{"compound": "CdCl₂ (cadmium dichloride)", "space_group": "P3̄m1", "method": "PBEsol+D3(BJ)", "remark": "doubtful: it includes the strain energy of another functional's geometry", "energy relative to the R-3m structure [meV/atom]": -0.22}
{"compound": "CsNiSi₃O₈", "space_group": "C2", "method": "PBE+U", "volume [Å³ per atom]": 15.8}
{"compound": "AgCu2In", "space_group": "F-43m", "method": "DFT (r2SCAN)", "density of states within about 0.2 eV of the Fermi level [states/eV per atom]": 0.257, "mean Fermi velocity [10⁵ m/s]": 13.39}
{"compound": "orthorhombic stannous selenide", "space_group": "Pnma", "system": "+2.4% shear, axes [001] and [100]", "method": "rVV10", "energy relative to the unstrained cell [meV/atom]": 0.607, "shear stress [GPa]": 0.281}
{"compound": "NbSSe", "space_group": "P6̄m2", "system": "uniaxial strain ε = +3% along [0001]", "method": "GFN1-xTB (tight binding)", "volume [Å³ per atom]": 16.5}
{"compound": "ordered In₀.₅Ga₀.₅P₀.₅Sb₀.₅", "space_group": "R3m", "system": "(0001)-plane biaxial strain: -1.5%", "method": "WC", "calculated band gap [eV]": 0.00}
{"compound": "Fe₂PtPd", "space_group": "Cmmm", "method": "DFT (r2SCAN)", "density of states within about 0.2 eV of the Fermi level [states/eV per atom]": 0.583, "mean Fermi velocity [10⁵ m/s]": 4.826, "spin polarisation near the Fermi level [%]": -52.75, "largest spin moment on one atom [μB]": 3.182}
{"compound": "InBN₂", "space_group": "P3m1", "method": "GW (G0W0@LDA)", "calculated band gap [eV]": 1.61}
{"compound": "Cd2AsCl", "space_group": "P3m1", "system": "-3.6% biaxial strain in the (0001) plane", "method": "PBEsol+D3(BJ)", "energy relative to the unstrained cell [meV/atom]": 21.65, "mean in-plane stress, positive in tension [GPa]": -3.506}
{"compound": "VMoS₂Se₂", "space_group": "P6̄m2", "method": "DFT (PBE)", "remark": "doubtful: it includes the strain energy of another functional's geometry", "formation energy [eV per atom]": -0.80}
{"compound": "LaYPt₄Ga₄", "space_group": "P4mm", "system": "under 12 GPa pressure", "method": "PET-OMat-S (machine-learned potential)", "volume [Å³ per atom]": 17.7}
{"compound": "ordered CsPbCl₁.₅Br₁.₅", "space_group": "Pmmm", "system": "uniaxial strain ε = +0.8% along [010]", "method": "DFT (LDA)", "mean electron effective mass [electron masses]": 0.19}
{"compound": "HfSnSe₄", "space_group": "P4/mmm", "system": "under 1 GPa pressure", "method": "DFT (PBE)", "volume [Å³ per atom]": 24.8}
{"compound": "3C-carborundum", "space_group": "F4̄3m", "system": "(001)-plane biaxial strain: -2%", "experiment": "unstrained SiC (F-43m): volume = 10.35 Å³/atom (diffraction)", "method": "MS2", "volume [Å³ per atom]": 10.1}
{"compound": "ordered GaSe₀.₂₅S₀.₇₅", "space_group": "P3m1", "system": "uniaxial strain ε = -1.2% along [11̄00]", "method": "HSE06@PBE", "calculated smallest direct gap [eV]": 2.265}
{"compound": "GeSe", "system": "sheet, -3% biaxial strain in its plane", "method": "DFT (PBEsol)", "remark": "doubtful: the k-points may have missed a band edge, or a crossing of bands", "ionization potential [eV]": 3.80}
{"compound": "ScTaO₄ (scandium orthotantalate)", "space_group": "P4̄m2", "method": "DFT (PBEsol)", "calculated band gap [eV]": 2.62}
{"compound": "LaTe3", "system": "sheet", "method": "DFT (LDA)", "density of states within about 0.2 eV of the Fermi level [states/eV per atom]": 0.234}
{"compound": "CdSc₂Si₂O₈", "space_group": "P3̄c1", "method": "DFT (PBE)", "formation energy [eV per atom]": -2.76}
{"compound": "Mg₆SiO₈", "space_group": "P6₃mc", "method": "DFT (PBE)", "formation energy [eV per atom]": -2.11}
{"compound": "ordered SnS₁.₂₅Te₀.₂₅Se₀.₅", "space_group": "Cm", "method": "PET-OMat-S (machine-learned potential)", "volume [Å³ per atom]": 26.5}
{"compound": "ZnCd₂Se₂Te", "space_group": "P3m1", "method": "DFT (PBE)", "mean electron effective mass [electron masses]": 0.06}
{"compound": "TiSi₃O₈", "space_group": "Immm", "method": "MACE-MPA-0 (machine-learned potential)", "volume [Å³ per atom]": 8.7}
{"compound": "Fe7Co", "space_group": "Im-3m", "system": "+2% biaxial strain in the (001) plane, other dimensions held", "method": "DFT (PBEsol)", "density of states within about 0.2 eV of the Fermi level [states/eV per atom]": 0.780, "spin polarisation near the Fermi level [%]": 27.29, "largest spin moment on one atom [μB]": 2.412, "energy relative to the unstrained cell [meV/atom]": 11.28, "mean in-plane stress, positive in tension [GPa]": 8.244}